SrNa4Se2I2 (space group P4/mmm)
functional: HSE06@PBE
computed Eg^dir: 3.090 eV

Hg (space group P6/mmm), uniaxial strain ε = +0.8% along [0001]
functional: LDA
avg. Fermi velocity vF: 9.920 10⁵ m/s

magnesium cadmium telluride (MgCdTe2) (space group I-42d)
functional: HSE06
computed Eg^dir: 2.393 eV

Sn2SSe3 (space group Pm), uniaxial strain ε = +0.8% along [001]
functional: PET-OMAD-S+D3(BJ) (machine-learned potential)
volume: 22.8 A^3/atom

Ga4TeSe2S (space group R3m)
functional: PET-MAD-S 1.6+D3(BJ) (machine-learned potential)
bulk modulus B: 32 GPa

Al3PAs2 (space group Imm2)
functional: SevenNet-l3i5 (machine-learned potential)
volume: 22.5 A^3/atom

Co2Mg2OF6 (space group Fd-3m)
functional: PBE+U
volume: 11.5 A^3/atom

magnesium chloride (MgCl2), 2D form, with the lattice vectors of MgBr2
functional: HSE06@PBE
valence band maximum below the vacuum level: 9.17 eV

ruthenium iridium oxide (RuIr3O8) (space group C2/m)
functional: r²SCAN
cell parameter a: 9.000 Å
unit cell dimension b: 6.324 Å
unit cell dimension c: 4.501 Å
density: 10.45 g/cm³
average nearest-neighbor distance: 1.960 Å
conventional-cell β: 90.05 degrees

hafnium zirconium titanium nitride (HfZrTi2N4) (space group R3m), +3% (0001) biaxial strain, out-of-plane dimension fixed
functional: GGA-PBE
average nearest-neighbor distance: 2.235 Å
minimum first-shell coordination distance d_min of Zr: 2.292 Å
distance from Zr to its farthest first-shell neighbor: 2.336 Å

In2GaTe3, sheet
functional: GGA-PBEsol
electron affinity (EA): 3.84 eV

lead cadmium selenide (Pb3CdSe4) (space group C2/m), (100) in-plane biaxial strain of +1.5%
functional: r²SCAN
hole conductivity effective mass (directional harmonic mean): 0.257 m_0
strain energy: 2.655 meV atom⁻¹
direction-averaged in-plane stress σip (positive for tension): 1.056 GPa

Nb2WSnSe8 (space group Imm2)
functional: PBE+D3(BJ)
formation energy per atom: -0.50 eV per atom

magnesium zinc oxide (MgZnO2) (space group R3m), under 0.5 GPa pressure
functional: PET-OMat-S (machine-learned potential)
volume: 12.3 A^3/atom

orthorhombic perovskite NbKO3, input structure: Amm2 (No. 38)
functional: B3PW91
computed Eg^dir: 4.651 eV

Cr3NiBi4 (space group P-3m1)
functional: r²SCAN
mean density of states in a window of roughly ±0.2 eV centred on EF: 0.434 states/eV per atom
near-EF spin polarization: 57.57 %
maximum local spin moment: 3.703 μB

Hg-Zn compound HgZn (space group P4/mmm)
functional: LDA
volume: 18.0 A^3/atom

cadmium chloride (CdCl2) (space group R-3m)
functional: LDA
remark: without LO-TO splitting
highest optical phonon frequency at Γ: 234 cm^-1

potassium sodium selenide (K5NaSe3) (space group P-62m), with the lattice vectors of Rb5NaSe3
functional: PBE+D3(BJ)
computed energy gap: 1.06 eV

lithium osmium palladium oxide (Li3Os3PdO8) (space group R-3m)
functional: PET-OMat-S (machine-learned potential)
remark: without LO-TO splitting
highest optical phonon frequency at Γ: 505 cm^-1

neodymium manganese silicide (NdMn2Si2) (space group I4/mmm), uniaxial strain ε = +2.25% along [110]
functional: GGA-PBEsol
cell parameter a: 3.920 Å
unit cell dimension c: 10.34 Å
density: 6.487 g/cm³
average nearest-neighbor distance: 2.487 Å
minimum first-shell coordination distance d_min of Nd: 3.030 Å
distance from Nd to its farthest first-shell neighbor: 3.244 Å
experiment: unstrained NdMn2Si2 (I4/mmm): a = 4.008 Å (X-ray diffraction)

Sc2GeSiO7 (space group Cm)
functional: GGA-PBE
remark: doubtful: it includes the strain energy of another functional's geometry
formation energy per atom: -2.79 eV per atom

strontium lead titanium oxide (Sr2PbTiO6) (space group I4/m)
functional: GGA-PBEsol
static dielectric constant κ: 42.9

cesium oxide (CsO) (space group Immm), with the lattice vectors of RbO
functional: r²SCAN
remark: without LO-TO splitting
highest optical phonon frequency at Γ: 888 cm^-1
experiment: unstrained CsO (Immm): highest zone-centre phonon = 742.5 cm⁻¹ (powder, Raman)

gold aluminum chloride (AuAlCl4) (space group C2/m), under 2 GPa pressure
functional: HSE06@PBE
computed energy gap: 2.78 eV

zirconium titanium oxide (Zr3TiO8) (space group Amm2), uniaxial strain ε = -1% along [100]
functional: GGA-PBE
remark: doubtful
hole conductivity effective mass (directional harmonic mean): 1.877 m_0

maricite MnNaPO4 (space group Pnma)
functional: r²SCAN
remark: not the ground state
net magnetization: 0.71 μB/atom

hafnium titanium vanadium telluride (HfTiVTe6) (space group P3m1)
functional: PBE+D3(BJ)
formation energy per atom: -0.59 eV per atom

zinc aluminum oxide (Zn2Al2O5) (space group P63/mmc), (10-10) in-plane biaxial strain of -2%
functional: GGA-PBEsol
electron effective mass m*: 0.30 m_0

trigonal Te
functional: GGA-PBEsol
bulk modulus B: 37 GPa
experiment: bulk modulus = 23 GPa (measurement temperature between 1 and 300 K)

Pt-Cu compound PtCu5 (space group C2/m)
functional: GGA-PBEsol
mean density of states in a window of roughly ±0.2 eV centred on EF: 0.323 states/eV per atom

zinc-blende GaN, (001) in-plane biaxial strain of +2%
functional: r²SCAN
strain energy: 7.385 meV atom⁻¹
direction-averaged in-plane stress σip (positive for tension): 5.093 GPa